Computed values

Crystal	Symmetry	observed	Method	Result
LaCrMoO6	C2/m	-	r2SCAN+U	E_f -2.7 eV atom⁻¹
Cs2AgInBr6	P4/mmm	-	HSEsol	atomic volume 33 Å³ per atom
cesium aluminum fluoride (CsAl2F7)	P2/m, No. 10	-	r2SCAN0	E_f -3.8 eV atom⁻¹
Li2MgO2	P-3m1	-	r2SCAN meta-GGA	density ρ 2.77 g cm⁻³; energy relative to competing phases 29 meV/atom; E_coh per atom 4.46 eV atom⁻¹
Br3IMo	P21/m, No. 11	-	r2SCAN+rVV10	atomic volume 32 Å³ per atom
potassium bismuth titanium oxide (KBiTi2O6)	Pmma, No. 51	-	DFT (PBEsol)	net magnetization 0.0 Bohr magnetons per atom
defect chalcopyrite Ga2Te4Zn	I-4, No. 82	-	r2SCAN meta-GGA	atomic volume 31 Å³ per atom
lead selenide (PbSe)	R-3, No. 148	PbSe (clausthalite, Fm-3m): formation enthalpy -103.2 kJ/mol, or -0.53472 eV/atom (298 K)	r2SCAN+rVV10	E_f -0.5 eV atom⁻¹
lanthanum carbide (LaC6)	R-3m, No. 166	-	r2SCAN meta-GGA	E_f -0.1 eV atom⁻¹
InGaS3	Cmc21	-	DFT (PBE)	atomic volume 23 Å³ per atom
I2SV2	P-3m1, No. 164	-	r2SCAN+rVV10	density ρ 5.28 g cm⁻³; E_coh per atom 4.14 eV atom⁻¹
BrCoTe	C2/m, No. 12	-	r2SCAN+rVV10	atomic volume 23 Å³ per atom
Rb3SbSe4	I-43m, No. 217	-	r2SCAN+rVV10	net magnetization 0.0 Bohr magnetons per atom
ordered Mg0.4Cd0.6S	R3m, No. 160	-	r2SCAN+rVV10	atomic volume 24 Å³ per atom
lithium nickel fluoride (Li2NiF4)	Imma, No. 74	-	DFT (PBE)	modulus of elasticity in shear 27 GPa; elastic modulus (E) 71 GPa
Hg2IO	P2/m, No. 10	Hg2IO (C2/c): volume 25.21 Å³/atom (diffraction)	r2SCAN+D4	atomic volume 27 Å³ per atom